Calculated properties

Task: estimate the r2SCAN result for bismuth sodium titanate (space group R3, No. 146).
Answer: lattice parameter along the a axis 5.465 Å, c lattice constant 13.62 Å, D_calc 5.991 g/cm^3, mean NN distance 1.973 Å, minimum first-shell distance around Bi 2.311 Å and longest Bi bond length in the first coordination shell 2.444 Å
In the lab, Na0.5Bi0.5TiO3 (alloy, rhombohedral perovskite, R3c) shows a density of 6.01 g/cm³ (ceramic, X-ray density, powder XRD Rietveld).

Q: What does rev-vdW-DF2 give for Ga2IBr (space group C2/m)?
A: The lattice parameter along the a axis is 8.868 Å, the cell parameter along the b axis is 4.654 Å, the c lattice constant is 13.97 Å, the D_calc is 4.122 g/cm^3, the mean NN distance is 2.578 Å and the ∠(a, c) of the conventional cell is 104.5 deg.

Task: estimate the HSE06 result for ZrSiS4 (space group I41/amd) (at 4 GPa).
Answer: lattice parameter along the a axis 8.154 Å, c lattice constant 7.282 Å, D_calc 3.397 g/cm^3, mean NN distance 2.178 Å, minimum first-shell distance around S 2.091 Å and longest S bond length in the first coordination shell 2.091 Å

Task: estimate the r2SCAN result for WRu4NiAl2 (space group R-3m) (+1.2% biaxial strain in the (10-10) plane).
Answer: lattice parameter along the a axis 4.235 Å, c lattice constant 20.87 Å, D_calc 10.66 g/cm^3, mean NN distance 2.572 Å, minimum first-shell distance around Ru 2.556 Å and longest Ru bond length in the first coordination shell 3.016 Å

Q: What does r2SCAN give for Co₄CuNi (space group P3m1, No. 156)?
A: The lattice parameter along the a axis is 2.470 Å, the c lattice constant is 12.29 Å, the D_calc is 9.159 g/cm^3 and the mean NN distance is 2.457 Å.

Q: What does HSE06+D3 give for N2O (space group Pnma) (at 8 GPa)?
A: The lattice parameter along the a axis is 5.391 Å, the cell parameter along the b axis is 4.941 Å, the c lattice constant is 4.977 Å, the D_calc is 2.205 g/cm^3, the mean NN distance is 1.142 Å and the minimum first-shell distance around O is 1.183 Å.
Experimentally, N2O (solid, Pa-3) at ambient pressure has a density of 1.605 g/cm³ (78 K).

Task: estimate the r2SCAN result for Au₂CoPdSn₄ (space group C2/m, No. 12) (-0.8% biaxial strain in the (100) plane).
Answer: lattice parameter along the a axis 13.00 Å, cell parameter along the b axis 4.126 Å, c lattice constant 7.179 Å, D_calc 10.66 g/cm^3, mean NN distance 2.644 Å and minimum first-shell distance around Au 2.692 Å

Q: What does rev-vdW-DF2 give for Hf₃Se₇SnTe (space group P3m1, No. 156)?
A: The lattice parameter along the a axis is 3.783 Å, the c lattice constant is 25.20 Å, the D_calc is 7.098 g/cm^3 and the mean NN distance is 2.711 Å.

Q: What does r2SCAN give for Ag₄SrZn (space group P6̄m2, No. 187)?
A: The lattice parameter along the a axis is 5.764 Å, the c lattice constant is 4.397 Å, the D_calc is 7.671 g/cm^3, the mean NN distance is 2.843 Å, the minimum first-shell distance around Zn is 2.739 Å and the longest Zn bond length in the first coordination shell is 2.739 Å.

Task: estimate the r2SCAN result for NiSbY (space group F4̄3m, No. 216).
Answer: lattice parameter along the a axis 6.331 Å, D_calc 7.049 g/cm^3, mean NN distance 2.742 Å, minimum first-shell distance around Ni 2.742 Å and longest Ni bond length in the first coordination shell 2.742 Å
Experimentally, it has a = 6.312 Å (diffraction).

Q: What does r2SCAN give for ZnGaNO (space group Pca21) (+1.5% uniaxial strain along [100])?
A: The lattice parameter along the a axis is 5.657 Å, the cell parameter along the b axis is 6.387 Å, the c lattice constant is 5.200 Å, the D_calc is 5.837 g/cm^3, the mean NN distance is 1.940 Å and the minimum first-shell distance around Ga is 1.923 Å.

Task: estimate the PBEsol result for TlCrF6 (space group R-3) (+0.75% biaxial strain in the (0001) plane).
Answer: lattice parameter along the a axis 5.153 Å, c lattice constant 14.14 Å, D_calc 5.676 g/cm^3, mean NN distance 1.933 Å, minimum first-shell distance around F 1.895 Å and longest F bond length in the first coordination shell 1.895 Å

Q: What does PBEsol give for CInNbTa (space group P3̄m1, No. 164)?
A: The lattice parameter along the a axis is 3.148 Å, the c lattice constant is 14.34 Å, the D_calc is 10.81 g/cm^3 and the mean NN distance is 2.380 Å.

Q: What does r2SCAN give for ordered ZrNbTa₂Si₀.₅Ge₁.₅ (space group I4mm, No. 107)?
A: The lattice parameter along the a axis is 5.371 Å, the c lattice constant is 14.79 Å, the D_calc is 10.42 g/cm^3, the mean NN distance is 2.717 Å, the minimum first-shell distance around Ge is 2.711 Å and the longest Ge bond length in the first coordination shell is 2.783 Å.

Task: estimate the PBEsol result for Co₂FeNi₉ (space group P4/mmm, No. 123) (at 8 GPa).
Answer: lattice parameter along the a axis 3.431 Å, c lattice constant 10.30 Å, D_calc 9.610 g/cm^3, mean NN distance 2.422 Å, minimum first-shell distance around Co 2.417 Å and longest Co bond length in the first coordination shell 2.430 Å

Task: estimate the r2SCAN+rVV10 result for ordered Sn₀.₅Si₀.₅C₃ (space group Amm2, No. 38).
Answer: lattice parameter along the a axis 2.528 Å, cell parameter along the b axis 7.314 Å, c lattice constant 13.60 Å, D_calc 2.891 g/cm^3, mean NN distance 1.542 Å and minimum first-shell distance around Sn 2.214 Å

Q: What does PBEsol give for AsCe₂Cl₂I (space group P4mm, No. 99) (+3% uniaxial strain along [001])?
A: The lattice parameter along the a axis is 4.310 Å, the c lattice constant is 8.129 Å, the D_calc is 6.081 g/cm^3, the mean NN distance is 3.002 Å, the minimum first-shell distance around Cl is 2.906 Å and the longest Cl bond length in the first coordination shell is 3.048 Å.

Q: What does r2SCAN give for HfCoSi (space group Pnma) (-2% biaxial strain in the (010) plane)?
A: The lattice parameter along the a axis is 6.233 Å, the cell parameter along the b axis is 3.876 Å, the c lattice constant is 6.876 Å, the D_calc is 10.62 g/cm^3, the mean NN distance is 2.426 Å and the minimum first-shell distance around Co is 2.291 Å.

Q: What does r2SCAN give for Ag₄Au₅Zn (space group P2/m, No. 10) (+0.5% uniaxial strain along [100])?
A: The lattice parameter along the a axis is 7.184 Å, the cell parameter along the b axis is 2.892 Å, the c lattice constant is 8.441 Å, the D_calc is 14.39 g/cm^3, the mean NN distance is 2.797 Å and the minimum first-shell distance around Ag is 2.855 Å.

Q: What does r2SCAN give for SnGe12Si (space group R3m) (at 6 GPa)?
A: The lattice parameter along the a axis is 3.947 Å, the c lattice constant is 67.82 Å, the D_calc is 5.544 g/cm^3, the mean NN distance is 2.399 Å, the minimum first-shell distance around Ge is 2.351 Å and the longest Ge bond length in the first coordination shell is 2.574 Å.

Task: estimate the PBEsol result for CrMo₂N₂Nb (space group P4mm, No. 99) (+2% biaxial strain in the (001) plane).
Answer: lattice parameter along the a axis 3.094 Å, c lattice constant 7.468 Å, D_calc 8.473 g/cm^3, mean NN distance 2.056 Å, minimum first-shell distance around N 1.978 Å and longest N bond length in the first coordination shell 2.197 Å

Q: What does r2SCAN+rVV10 give for SnGe6Se3Te4 (space group R3m) (-0.75% biaxial strain in the (0001) plane)?
A: The lattice parameter along the a axis is 4.077 Å, the c lattice constant is 75.09 Å, the D_calc is 5.998 g/cm^3, the mean NN distance is 2.765 Å, the minimum first-shell distance around Se is 2.669 Å and the longest Se bond length in the first coordination shell is 3.113 Å.

Q: What does r2SCAN give for Ge₄Ni₃PtRh₄ (space group P4̄3m, No. 215) (at 6 GPa)?
A: The lattice parameter along the a axis is 5.560 Å, the D_calc is 10.37 g/cm^3, the mean NN distance is 2.393 Å, the minimum first-shell distance around Pt is 2.453 Å, the longest Pt bond length in the first coordination shell is 2.453 Å and the (V − V0)/V0 is -2.917 %.

Q: What does r2SCAN give for Hf₃NbO₈ (space group Cmmm, No. 65)?
A: The lattice parameter along the a axis is 7.140 Å, the cell parameter along the b axis is 10.06 Å, the c lattice constant is 3.563 Å, the D_calc is 9.813 g/cm^3, the mean NN distance is 2.174 Å and the minimum first-shell distance around Nb is 2.166 Å.